| Formula | Space group | Case | Method | Remark | Result | experiment |
|---|---|---|---|---|---|---|
| ZnGaNO | Pca2₁, No. 29 | under uniaxial strain of +1.5% in the [100] direction | PBEsol | - | m_e* 0.16 m_e | - |
| oxammite (C₂H₁₀N₂O₅) | - | (100) in-plane biaxial strain of +0.8% | RS-DDH | - | calculated VBM–CBM gap 7.53 eV | - |
| RbCrSe₂O₈ | P-3, No. 147 | parallel spin alignment | PBEsol | - | volume per atom 15.2 Å3/atom | - |
| Ga2Te2ClBr | Cm | - | rVV10 | - | wavenumber of the lowest-lying optical phonon at the Brillouin zone centre (negative if imaginary) 31.41 cm^-1 | - |
| Ca₂VO₄ | I4/mmm, No. 139 | lattice parameters set to Sr₂VO₄ values | HSE06 | - | calculated VBM–CBM gap 0.00 eV | - |
| Pd₆Si | P4/mmm, No. 123 | external pressure of 6 GPa | LDA | - | volume per atom 14.0 Å3/atom | - |
| FeCoSi | P3m1, No. 156 | (11-20) in-plane biaxial strain of +1% | PBEsol | doubtful | E_strained − E_unstrained 2.515 meV atom⁻¹ | - |
| C₁₀F₂₂ | P-1, No. 2 | - | rVV10 | - | ρ_calc 2.521 g/cm^3; mean NN distance 1.362 angstrom; c-axis lattice parameter 14.47 angstrom; F-site bond distance averaged over the first neighbor shell 1.362 angstrom | - |
| RbVN₂ | Fd-3m, No. 227 | lattice parameters set to CsVN₂ values | LDA | - | calculated VBM–CBM gap 0.50 eV | - |
| stannite Cu₂CoSnSe₄ | - | - | r2SCAN | - | volume per atom 22.6 Å3/atom | volume 22.72 Å³/atom (diffraction) |
| La2HfRh4Ge3 | P-4m2 | -2% biaxial strain in the (100) plane | r2SCAN-L | - | DOS within ~0.2 eV of E_F 0.527 states/eV per atom | - |
| CoNiGeSi | Pm, No. 6 | - | r2SCAN | - | formation energy from the elements -0.33 eV/atom | - |
| α-Ta₂C | P-3m1, No. 164 | biaxially strained by -4.5% in the (10-10) plane, cell otherwise fixed | r2SCAN | doubtful | Fermi velocity averaged over the Fermi surface 4.644 10⁵ m/s | - |
| Ni4SnSb | P4mm | +4.5% shear strain between [001] and [110] | r2SCAN | - | mean NN distance 2.517 angstrom; shortest Ni nearest-neighbour distance 2.491 angstrom; maximum distance from Ni to its first-shell neighbors 2.661 angstrom | - |
| Mg₅PrY₂ | I4/mmm, No. 139 | external pressure of 4.5 GPa | PBEsol | - | net spin moment 0.28 μB/atom | - |
| Zr₃AlN | Cmcm, No. 63 | (010) in-plane biaxial strain of +1.6% | r2SCAN | - | unit-cell parameter a 3.426 angstrom; b-axis length 11.40 angstrom; c-axis lattice parameter 9.131 angstrom; ρ_calc 5.858 g/cm^3; mean NN distance 2.411 angstrom; shortest N nearest-neighbour distance 2.273 angstrom | Zr3AlN (Cmcm): a = 3.369, b = 11.498, c = 8.982 Å (single crystal, single-crystal X-ray diffraction, on the paper's own axes) |